First-principles data

Ba3ZrRu2O9 (barium zirconium ruthenium oxide) (#123) by MACE-MPA-0 (machine-learned potential) -> volume per atom 14.1 Å³/atom [experiment: Ba3ZrRu2O9 (P63/mmc): volume 13.76 Å³/atom (diffraction)]